{"formula": "HfTaNbTe6", "sg": "Cm", "xc": "r²SCAN+D3(BJ)", "density of states within about 0.4 eV of the Fermi energy [states/eV per atom]": 0.513, "E_mix (ref. HfTa2Te6 and HfNb2Te6, both C2/m) [meV/atom]": -1.488}
{"formula": "Ti3IrO", "sg": "Cmcm", "xc": "rev-vdW-DF2", "density of states within about 0.4 eV of the Fermi energy [states/eV per atom]": 0.684}
{"formula": "Ni6In2C", "sg": "P4/mmm", "case": "neutral Ni vacancy (12-fold site), 36-atom cell", "xc": "r²SCAN+rVV10", "density of states within about 0.4 eV of the Fermi energy [states/eV per atom]": 0.587}
{"formula": "Sn6GaGe8C3", "sg": "P1", "case": "long dopant–dopant distance", "xc": "LAK", "density of states within about 0.4 eV of the Fermi energy [states/eV per atom]": 0.101}
{"formula": "MgPt5Ga", "sg": "P4/mmm", "case": "As(Ga), 1 out of 4", "xc": "AM05", "density of states within about 0.4 eV of the Fermi energy [states/eV per atom]": 0.724}
{"formula": "Hf2Zr2TaS10", "sg": "P-3m1", "case": "neutral O interstitial, 45-atom cell", "xc": "HSE06+D3(BJ)", "density of states within about 0.4 eV of the Fermi energy [states/eV per atom]": 0.169}
{"formula": "CoPtGe2", "sg": "P21/m", "xc": "HSE06", "density of states within about 0.4 eV of the Fermi energy [states/eV per atom]": 0.157}
{"formula": "MgZr2Rh", "sg": "P4mm", "xc": "TPSS", "density of states within about 0.4 eV of the Fermi energy [states/eV per atom]": 0.598}
{"formula": "In6AlP3As4", "sg": "Cm", "case": "Sn(As) (site 4 of 4), 1 out of 12", "xc": "AM05", "density of states within about 0.4 eV of the Fermi energy [states/eV per atom]": 0.427}
{"formula": "Ce6CoSn2", "sg": "P-62m", "xc": "optB88-vdW", "density of states within about 0.4 eV of the Fermi energy [states/eV per atom]": 3.817}
{"formula": "Al4Zr2C5", "sg": "R-3m", "case": "P substituting for C (next to 5 Al), 20% P", "xc": "r²SCAN", "density of states within about 0.4 eV of the Fermi energy [states/eV per atom]": 0.127}
{"formula": "ZnV2O4", "sg": "I41/amd", "xc": "TM", "remark": "not the ground state", "density of states within about 0.4 eV of the Fermi energy [states/eV per atom]": 0.526, "spin polarization near EF [%]": 91.15, "largest atomic spin magnetic moment [μB]": 1.796, "lab value": "ordered moment = 0.65 μB (for V, 1.8 K, neutron powder diffraction)"}
{"formula": "BaAu2AlSn", "sg": "P4/nmm", "xc": "SOGGA", "density of states within about 0.4 eV of the Fermi energy [states/eV per atom]": 0.487}
{"formula": "paramontroseite VO2", "case": "H(O) (site 1 of 2), 1 out of 16", "xc": "MS-B86bl", "density of states within about 0.4 eV of the Fermi energy [states/eV per atom]": 0.379, "spin polarization near EF [%]": 99.93, "net spin magnetization integrated over the cell [μB]": 9, "largest atomic spin magnetic moment [μB]": 1.258}
{"formula": "Hf2TaSe3Te3", "sg": "P3m1", "case": "V(Hf)× (next to 6 Te), 36-atom host supercell", "xc": "HSEsol", "density of states within about 0.4 eV of the Fermi energy [states/eV per atom]": 0.370}
{"formula": "WFePd6", "sg": "P4/mmm", "xc": "HSEsol", "remark": "doubtful: the cells may be in different spin or electronic states, so their differences needn't come from the stated change", "density of states within about 0.4 eV of the Fermi energy [states/eV per atom]": 0.551, "spin polarization near EF [%]": -34.34}
{"formula": "Ti7WSn2C4P2", "sg": "Cm", "case": "dopants on nearby sites", "xc": "r²SCAN", "density of states within about 0.4 eV of the Fermi energy [states/eV per atom]": 0.376, "pair association energy (negative favors association) [eV]": -0.046}
{"formula": "Ti2Ag", "sg": "I4/mmm", "case": "Si substituting for Ti, 1 in 18", "xc": "r²SCAN", "density of states within about 0.4 eV of the Fermi energy [states/eV per atom]": 0.739}
{"formula": "ZrCoGa2", "sg": "Cmcm", "case": "neutral Ga-on-Co antisite, 32-atom cell", "xc": "r²SCAN+rVV10", "density of states within about 0.4 eV of the Fermi energy [states/eV per atom]": 0.368}
{"formula": "Ru2Cu3Al5", "sg": "C2/m", "xc": "r²SCAN", "density of states within about 0.4 eV of the Fermi energy [states/eV per atom]": 0.296}
{"formula": "Sc6P2S3O", "sg": "P-1", "case": "neutral Sc vacancy (next to 3 P and 3 S), 36-atom cell", "xc": "r²SCAN", "density of states within about 0.4 eV of the Fermi energy [states/eV per atom]": 0.358}
{"formula": "Ni7Sn", "sg": "Fm-3m", "case": "Co(Ni) (next to 12 Ni), 1 out of 28", "xc": "LDA (VWN)", "density of states within about 0.4 eV of the Fermi energy [states/eV per atom]": 1.384, "spin polarization near EF [%]": -30.92, "net spin magnetization integrated over the cell [μB]": 9.765, "largest atomic spin magnetic moment [μB]": 1.782}
{"formula": "Ti3Ag", "sg": "P4/nmm", "xc": "r²SCAN+SOC", "density of states within about 0.4 eV of the Fermi energy [states/eV per atom]": 1.095}
{"formula": "Mo2GaC MAX phase", "sg": "P63/mmc", "case": "As(Ga), 1 out of 8", "xc": "r²SCAN+rVV10", "density of states within about 0.4 eV of the Fermi energy [states/eV per atom]": 0.513}
{"formula": "Nb2W3MoC6", "sg": "Pmm2", "case": "P(C) (site 4 of 6), with 16.7% phosphorus", "xc": "LDA", "density of states within about 0.4 eV of the Fermi energy [states/eV per atom]": 0.354}
{"formula": "Hf2WAl3", "sg": "R-3m", "xc": "r²SCAN", "density of states within about 0.4 eV of the Fermi energy [states/eV per atom]": 0.560, "Hill shear modulus [GPa]": 105.8, "VRH-averaged elastic modulus E [GPa]": 258.3, "elastic tensor component C11 [GPa]": 281.3, "elastic tensor component C12 [GPa]": 82.47, "elastic tensor component C13 [GPa]": 90.85}
{"formula": "Y6GaAs2Se3", "sg": "C2/m", "case": "neutral Ga-on-Se antisite (site 1 of 2), 36-atom cell", "xc": "r²SCAN", "density of states within about 0.4 eV of the Fermi energy [states/eV per atom]": 0.279}
{"formula": "Co4Si5", "sg": "P21/m", "case": "Ru(Co) (site 1 of 4), 1 out of 16", "xc": "GGA-PBEsol", "density of states within about 0.4 eV of the Fermi energy [states/eV per atom]": 0.417}
{"formula": "TaNbMo2S8", "sg": "Pmm2", "case": "Bi(Nb), 1 out of 4", "xc": "HSEsol", "density of states within about 0.4 eV of the Fermi energy [states/eV per atom]": 0.155}
{"formula": "SrRh6As4", "sg": "P-6m2", "case": "Ge(As) (9-fold site), 1 out of 12", "xc": "HSE12s", "density of states within about 0.4 eV of the Fermi energy [states/eV per atom]": 0.354}
{"formula": "Y6FeSb2", "sg": "P-62m", "case": "Sn(Sb), with 25% tin", "xc": "GGA-PBEsol", "density of states within about 0.4 eV of the Fermi energy [states/eV per atom]": 1.062, "spin polarization near EF [%]": 4.75, "net spin magnetization integrated over the cell [μB]": 0.292, "largest atomic spin magnetic moment [μB]": 1.261}
{"formula": "La6In2NO", "sg": "Fm-3m", "case": "Sn(In), 1 out of 8", "xc": "HSEsol", "remark": "doubtful", "density of states within about 0.4 eV of the Fermi energy [states/eV per atom]": 0.397}